* ErTa7O19 (#188): HSE06 (remark: 4f levels left out) calculated band gap 4.84 eV
* Na2NiSnO4 (#10): r2SCAN+U calculated band gap 2.32 eV
* coesite (silica): GW (G₀W₀@r2SCAN) calculated band gap 9.54 eV; vs expt.: SiO2 (amorphous): band gap = 8.9 eV (approximate)
* palladium sulfite (PdSO3) (#11): HSE06 calculated band gap 2.38 eV
* InAlGeS (I212121): HSE06 calculated band gap 1.48 eV
* tetragonal perovskite cesium lead iodide dibromide (#127): HSE06 calculated band gap 2.15 eV
* ordered Sn0.75Ge0.25O2 (#71): HSE06 calculated band gap 2.97 eV
* K2AuBi (#63): r2SCAN+rVV10 calculated band gap 1.22 eV
* ordered Hg0.2Cd0.8Te (#160): HSE06 calculated band gap 0.98 eV; vs expt.: Hg0.2Cd0.8Te (alloy, F-43m): band gap = 1.05 eV (300 K, optical transmission)
* Zn2Ta2O7 (#227): HSE06 calculated band gap 3.46 eV
* Hf8Ge(CN2)15N2 (P1): r2SCANh calculated band gap 3.79 eV
* InAlN2 (P1), no spin: r2SCAN calculated band gap 1.82 eV; vs expt.: Al0.5In0.5N (alloy, wurtzite, P63mc): optical gap = 2.56 eV (film, sputtered on sapphire, degenerate n-type 10^20-10^21 cm-3, Burstein-Moss shifted)
* Sr2ZnMoO6 (#14): HSE06 calculated band gap 3.66 eV; vs expt.: Sr2ZnMoO6 (I4/m): band gap = 2.7 eV (powder, diffuse reflectance)
* Ca6RuO8 (#225): HSE06 calculated band gap 2.07 eV
* zirconium nickel tin (ZrNiSn) (#186): r2SCAN calculated band gap 0.00 eV; vs expt.: ZrNiSn (half-Heusler, F-43m): band gap = 0.5 eV (single crystal, angle-resolved photoemission spectroscopy)
* ordered CuIn0.5Ga0.5O2 (#164): HSE06 calculated band gap 1.88 eV
* SbS2 (#12): r2SCAN+rVV10 calculated band gap 1.30 eV
* LaPdGa6 (#123): r2SCAN+rVV10 calculated band gap 0.00 eV
* tetragonal double perovskite Sr2CaWO6: G0W0 with spin-orbit coupling calculated band gap 5.10 eV; vs expt.: Sr2CaWO6 (P21/c): band gap = 3.6 eV (powder, diffuse reflectance)
* KLiS (#129): HSE06 calculated band gap 4.25 eV
* calcium ferrite-type strontium scandate: HSE06 calculated band gap 5.15 eV
* Nb3Mo3Al2 (#155): r2SCAN calculated band gap 0.00 eV
* YPd2In (#225): r2SCAN calculated band gap 0.00 eV
* Al2GeSe (#115): HSE06 calculated band gap 1.18 eV
* magnesium zirconate (MgZrO3) (#148): DD-r2SCANH with spin-orbit coupling calculated band gap 7.43 eV
* MnMo17N36 (Cm): HSE06 calculated band gap 0.30 eV
* Ca4Ti4O11 (#1): r2SCAN calculated band gap 0.00 eV
* CuBe2GaTe4 (#121): r2SCAN+rVV10 calculated band gap 1.06 eV
* LaSi3N5 (#19): HSE06 calculated band gap 4.73 eV; vs expt.: optical gap = 4.5 eV (as the onset of absorption, at an unstated temperature, by diffuse reflectance)
* NaTaWO6 (#74): DD-r2SCANH with spin-orbit coupling calculated band gap 4.97 eV
* Ag2Ga2TeS3 (C2): HSE06 with spin-orbit coupling calculated band gap 1.86 eV
* Mo2As3 (#12): r2SCAN calculated band gap 0.00 eV